First-principles data

At the DFT-LDA level, MgZnSn2O6 (R3) shows a G_Hill of 72.46 GPa, a Young's modulus E in the Hill approximation of 190.5 GPa, a highest Gamma-point phonon wavenumber of the calculated cell of 648.8 cm⁻¹, a ΔE_mix vs. R32 ZnSnO3 and R32 MgSnO3 of -2.451 meV atom⁻¹, an isotropic Poisson ratio (VRH) of 0.314 and a longitudinal sound speed in the polycrystalline material of 6.531 km s⁻¹.

At the rev-vdW-DF2 level, an isolated sheet of Cr2SeTe (P4mm) (2 layers thick) shows a mean nearest-neighbour (NN) spacing of 2.473 angstrom, a thickness t measured between outermost atomic centres of 9.986 angstrom and an average interlayer distance d of 6.422 angstrom.

At the r2SCAN+rVV10 level, FeB4 (Pnnm) shows a density of states N(E) averaged over approximately E_F ± 0.2 eV of 0.346 states/eV per atom.

At the MACE-MPA-0 (machine-learned potential) level, a S dopant on a N site in Ge2SiN4 (I-42d) (on 1 of 16 sublattice sites) shows a ΔE_sub of 2.06 eV.

At the DFT-LDA level, Fe3Ni5B4 (Pm) shows a density of states N(E) averaged over approximately E_F ± 0.4 eV of 0.832 states/eV per atom, a spin polarisation near the Fermi level of -30.82 % and a maximum atom-resolved spin moment of 1.812 μ_B.

At the GGA-PBEsol level, SrPbHfTiO6 (Pmmm) shows an atomic volume of 12.8 Å3/atom.

According to DFT-LDA, Sn2SSe (1 0 0) (Pmn21) (6.2 Å slab) has a calculated bandgap of 0.81 eV.

At the PBE+D3(BJ) level, Mo3SeS5 (Cm) (remark: doubtful) shows an average electron effective mass of 0.90 m0.

According to PBE+D3, a neutral Ga-on-As antisite (site 3 of 3) in Ga2Al2PAs3 (P1) (32-atom cell) (remark: doubtful) has a net spin magnetization integrated over the cell of 0.098 μ_B.

At the GGA-PBEsol level, the (10-10) surface of NbReSi (P-62m) (5.9 Å film) shows a γ_surf of 3.01 J/m2.

According to MACE-MPA-0 (machine-learned potential), VMnB2 (Amm2) (remark: without LO-TO splitting) has an ω_max(Γ) of 704 cm⁻¹.

According to PET-OMAD-S (machine-learned potential), Pb4SSeTe2 (C2/m) has a G_Hill of 25.30 GPa, a Young's modulus E in the Hill approximation of 64.29 GPa, an isotropic Poisson ratio (VRH) of 0.271, a longitudinal sound speed in the polycrystalline material of 3.125 km s⁻¹, a transverse sound velocity v_t of the polycrystalline aggregate of 1.753 km s⁻¹ and a Debye temperature derived from elastic moduli of 186.7 K.

At the PBE+D4 level, InGaSe2 (R3m) shows a calculated maximum gap around the Fermi energy of 0.345 eV and a calculated highest occupied to lowest unoccupied eigenvalue gap of 0.345 eV.

At the PBEsol+D3(BJ) level, Te2GeO6 (0 1 0) (P21/c) (10.3 Å slab) shows an EA of 4.22 eV.

At the PET-MAD-S 1.6 (machine-learned potential) level, C14 Be2V (P63/mmc) shows an atomic volume of 9.7 Å3/atom.

At the r2SCAN meta-GGA level, a neutral Al vacancy defect in ScAlO3 (R-3) (40 atoms per supercell) shows a calculated maximum gap around the Fermi energy of 4.474 eV and a calculated highest occupied to lowest unoccupied eigenvalue gap of 0.000 eV.

According to GGA-PBEsol, VAu4 (I4/m) has an atomic volume of 16.3 Å3/atom.

At the DFT-LDA level, Ca2SeTe (R-3m) shows an atomic volume of 27.2 Å3/atom.

At the rVV10 level, In2GaScAl2N6 (Cm) shows an average electron effective mass of 0.20 m0.

According to GGA-PBE, fluorite-type CoSi2 (1 1 1) (Fm-3m) (18.6 Å slab) has a density of states N(E) averaged over approximately E_F ± 0.2 eV of 0.489 states/eV per atom.

At the DFT-LDA level, alpha-TiNI shows an atomic volume of 20.0 Å3/atom. In the lab, TiNI (Pmmn) shows a volume of 20.68 Å³/atom (diffraction).

According to r2SCAN meta-GGA, IrRu2Fe6Ni3 (Cmmm) has a total magnetic moment per atom of 1.93 μB/atom.

At the PET-OMAD-S (machine-learned potential) level, a neutral Cu vacancy defect (5-fold site) in SrCu2Sb2 (P4/nmm) (30-atom supercell, elemental reference states) shows a ΔE_f of 0.21 eV.

At the r2SCAN meta-GGA level, the (11-20) surface of NiCu3 (R-3m) (7.5 Å film) shows a density of states N(E) averaged over approximately E_F ± 0.2 eV of 0.478 states/eV per atom, a spin polarisation near the Fermi level of -19.39 % and a maximum atom-resolved spin moment of 0.623 μ_B.